DFT results

With r2SCANh, we obtain for LiCa3NbN4 (Pnna) a calculated least direct gap of 3.47 eV and a density of 3.54 g/cm³.

Calculations on KSr2Cl5 (I4/mcm) with r2SCAN+rVV10 yield a calculated least direct gap of 5.85 eV.

Calculations on NiTeO<sub>4</sub> (Cmmm) with DFT-HSE06 yield a calculated least direct gap of 2.23 eV.

With DFT-HSE06, we obtain for BaCN<sub>2</sub> (R-3m) a calculated least direct gap of 5.08 eV.

Calculations on TaTiInO<sub>6</sub> (P4<sub>2</sub>) with DFT-r2SCAN yield a calculated least direct gap of 2.68 eV.

With DFT-HSE06, we obtain for ordered Ga<sub>0.5</sub>Al<sub>0.5</sub>Cl<sub>2</sub> (P4/n) a calculated least direct gap of 5.20 eV.

Calculations on Cs2SiI6 (Fm-3m) with DFT-HSE06 yield a calculated least direct gap of 0.81 eV.

Calculations on SrO<sub>2</sub>C<sub>2</sub>N<sub>2</sub> (Fdd2) with DFT-r2SCAN yield a calculated least direct gap of 5.40 eV.

Calculations on ZnRaCl<sub>4</sub> (I4<sub>1</sub>/a) with r2SCAN+rVV10 yield a calculated least direct gap of 5.14 eV.

With DFT-HSE06, we obtain for SnKSiH (P3m1) a calculated least direct gap of 1.71 eV.

With DFT-HSE06, we obtain for AgCs<sub>2</sub>I<sub>5</sub> (Pm) a calculated least direct gap of 1.89 eV.

Calculations on cubic CsGeCl<sub>3</sub> (Pm-3m) with DFT-HSE06 yield a calculated least direct gap of 1.26 eV.

In experiments on SnMgN2 (alloy, Fm-3m), the band gap is 2.3 eV. With DFT-HSE06, we obtain for SnMgN<sub>2</sub> (I-42d) a calculated least direct gap of 2.23 eV, a density of 5.13 g/cm³ and an energy above competing phases of 24 meV/atom.

With DFT-HSE06, we obtain for HgSbO<sub>3</sub> (P-31m) a calculated least direct gap of 2.13 eV.

With DFT-HSE06, we obtain for ReVO<sub>6</sub> (C2) a calculated least direct gap of 3.27 eV and a density of 5.21 g/cm³.

With r2SCAN+rVV10, we obtain for PdIBr (Pc) a calculated least direct gap of 0.65 eV.

With HSE06+D3, we obtain for Li<sub>2</sub>C<sub>2</sub>O<sub>4</sub> (P2<sub>1</sub>/c) a calculated least direct gap of 5.31 eV, a density of 2.33 g/cm³ and an energy above competing phases of 82 meV/atom.

With DFT-HSE06, we obtain for AcLi<sub>2</sub>CsF<sub>6</sub> (Fm-3m) a calculated least direct gap of 7.61 eV and a calculated band gap with spin-orbit coupling of 7.33 eV.

With DFT-PBE, we obtain for LaSBr (Pmn2<sub>1</sub>) a calculated least direct gap of 2.74 eV.

Calculations on CdRuSrH<sub>6</sub> (F-43m) with DFT-HSE06 yield a calculated least direct gap of 3.95 eV.

Calculations on CuSbF<sub>6</sub> (R-3) with DFT-HSE06 yield a calculated least direct gap of 0.73 eV.

Calculations on SnNa<sub>2</sub>Se<sub>3</sub> (Cc) with r2SCAN+rVV10 yield a calculated least direct gap of 1.57 eV.

With DFT-HSE06, we obtain for VO<sub>2</sub>F (Cc) a calculated least direct gap of 3.50 eV.

Calculations on Pb<sub>2</sub>CaS<sub>3</sub> (P-3m1) with DFT-HSE06 yield a calculated least direct gap of 1.69 eV and a calculated band gap with spin-orbit coupling of 1.22 eV.